Calculated properties

| formula | space group | system | observed | functional | remark | result |
|---|---|---|---|---|---|---|
| ErVO4 | I41/amd | - | volume = 13.17 Å³/atom (diffraction) | optB88-vdW | - | volume 13 Å³ per atom |
| MnP-type palladium monogermanide | - | - | volume = 15.75 Å³/atom (diffraction) | B3LYP | - | volume 17 Å³ per atom |
| GaV4S8 | F-43m | - | - | r2SCAN | - | elastic constant C33 137 GPa; elastic constant C44 57.4 GPa; elastic constant C66 57.4 GPa |
| elemental bismuth-I | - | - | bulk modulus = 31.3 GPa (cast) | LAK | - | bulk modulus 20 GPa |
| tiemannite (mercury(II) selenide) | - | - | Debye temperature = 151 K | MS2 | - | longitudinal speed of sound 2.92 km/s; transverse speed of sound 1.29 km/s; Debye temperature 139 K |
| orthorhombic Sr(OH)2 (strontium dihydroxide) | Pnma, orthorhombic | - | - | HSE06 | - | computed band gap 5.8 eV |
| orthorhombic FeOCl (iron(III) oxychloride) | Pmmn, orthorhombic | - | - | vdW-DF3-opt2 | - | isotropic shear modulus 25.8 GPa; isotropic Young's modulus 64.3 GPa; isotropic Poisson's ratio 0.247; elastic constant C11 129 GPa; elastic constant C12 53.7 GPa; elastic constant C13 16.9 GPa |
| B27 titanium monosilicide | - | - | - | OFR2 | - | volume 15 Å³ per atom |
| TiCl4 | P21/c | - | - | r2SCAN0 | - | computed least direct gap 5.89 eV |
| cubic niobium-three-tin | - | - | a = 5.29 Å | BLYP | - | lattice constant a 5.393 Å |
| monoclinic NbS2Cl2 | C2/m, monoclinic | - | - | HSE06 | it relaxed far from the starting structure | energy of formation -1.2 eV per atom |
| hexagonal YNiAl | P-62m, hexagonal | - | a = 7.04, c = 3.84 Å (ZrNiAl type) | vdW-DF2 | - | lattice constant a 7.087 Å; lattice constant c 3.966 Å |
| Tb3Fe5O12 | Ia-3d | - | - | LAK | - | elastic constant C33 265 GPa; elastic constant C44 77.5 GPa; elastic constant C66 77.5 GPa |
| orthorhombic samarium orthochromite | - | - | a = 5.501, b = 7.645, c = 5.368 Å (polycrystal, 295 K, powder X-ray diffraction, on the paper's own axes) | r2SCANh | - | lattice constant a 5.517 Å; lattice constant b 7.627 Å; lattice constant c 5.338 Å |
| rock salt titanium(III) nitride | - | - | shear modulus = 210 GPa (polycrystal, 298 K), Young's modulus = 340 GPa, Poisson's ratio = 0.25, C11 = 625 GPa (cubic), C12 = 165 GPa (cubic) | RPBE | - | isotropic shear modulus 178 GPa; isotropic Young's modulus 436 GPa; isotropic Poisson's ratio 0.224; elastic constant C11 543 GPa; elastic constant C12 123 GPa; elastic constant C13 123 GPa |
| TlPbI3 | Cmcm | on the r2SCAN+rVV10 structure | band gap = 2.23 eV (powder, 295 K, diffuse reflectance) | G0W0@HSE06 | - | computed band gap 3.4 eV |
| antifluorite dilithium sulfide | - | - | - | r2SCANh | - | computed least direct gap 5.56 eV |
| hexagonal indium mononitride | - | - | C12 = 104 GPa (wurtzite, 300 K); InN (P63mc): C11 = 225 GPa (film, grazing-incidence inelastic x-ray scattering), C13 = 108 GPa (film, grazing-incidence inelastic x-ray scattering) | optB88-vdW | - | isotropic shear modulus 52.5 GPa; isotropic Young's modulus 138 GPa; isotropic Poisson's ratio 0.315; elastic constant C11 202 GPa; elastic constant C12 96.3 GPa; elastic constant C13 78.8 GPa |
| monoclinic KBaB5O9 | P2_1/c, monoclinic | geometry: r2SCAN | - | G0W0@HSE06 | - | computed least direct gap 8.71 eV |
| orthorhombic EuCdGeSe4 | Ama2, orthorhombic | - | - | PBEsol | - | energy of formation -0.9 eV per atom |
| cubic CeIn3 | Pm-3m, cubic | - | - | r2SCANh | in its own antiferromagnetic order | net moment 0.0 μB per atom |
| AuI | P42/ncm | - | - | revTPSS | - | computed least direct gap 1.75 eV |
| CsCl-type TiOs | - | - | - | BEEF-vdW | - | energy of formation -0.7 eV per atom |
| Nd2Zr2O7 | Fd-3m | - | - | r2SCAN, harmonic | - | highest phonon at Γ with LO-TO splitting 752 cm⁻¹ |